Computed values

Calculations on corundum-type Mg₄Ta₂O₉ with SevenNet-l3i5 (machine-learned potential) yield a cell volume per atom of 11 Å³ per atom. As measured, it has a volume of 10.82 Å³/atom (diffraction). Calculations on Cd₂Hg₄Se₃S₃ (P1) (+1% biaxial strain parallel to (010)) with HSE06 yield a cell volume per atom of 28 Å³ per atom. With PBEsol, we obtain for Re3Cr2 (P4/mmm) a cell volume per atom of 13 Å³ per atom. With r2SCAN, we obtain for LaAuO3 (Pm-3m) a cell volume per atom of 14 Å³ per atom. Measurements on LaAuO3 (Pbcm) find a volume of 15.02 Å³/atom (diffraction). With HSE06, we obtain for Ba₃Pd₂P₄ (C2/m) a cell volume per atom of 24 Å³ per atom. Calculations on Ag₃AlGa₂S₆ (P31c) (+1.6% strain applied along the [112̄0] axis) with PET-OMat-S (machine-learned potential) yield a cell volume per atom of 19 Å³ per atom. Calculations on FeCo₂Pd (P3m1) with PBEsol yield a cell volume per atom of 12 Å³ per atom. Calculations on FeCo₃Ni₃ (Cm) with MACE-MPA-0 (machine-learned potential) yield a cell volume per atom of 11 Å³ per atom. Calculations on Li₂BeSn (F4̄3m) with SevenNet-0 (machine-learned potential) yield a cell volume per atom of 15 Å³ per atom. With HSE06, we obtain for Ag₂HgSiS₂Se₂ (Fmm2) a cell volume per atom of 24 Å³ per atom. With HSE06, we obtain for LaNiO₆Cl (P312) (remark: not the ground state) a cell volume per atom of 12 Å³ per atom. With PET-OMAD-S+D3(BJ) (machine-learned potential), we obtain for In₇P₂As₄Sb (R3m) (at a pressure of 6 GPa) a cell volume per atom of 25 Å³ per atom. With r2SCAN, we obtain for MgVBr₆ (R3̄) (-1.5% biaxial strain parallel to (0001)) a cell volume per atom of 26 Å³ per atom. With AM05, we obtain for B4NPAs2 (P-4m2) a cell volume per atom of 11 Å³ per atom. Calculations on FeSe (P6₃/mmc) with PBEsol yield a cell volume per atom of 15 Å³ per atom. In experiments on it, the volume is 17.02 Å³/atom (diffraction). With PBEsol, we obtain for Fe₆GaGe (P4/mmm) a cell volume per atom of 12 Å³ per atom.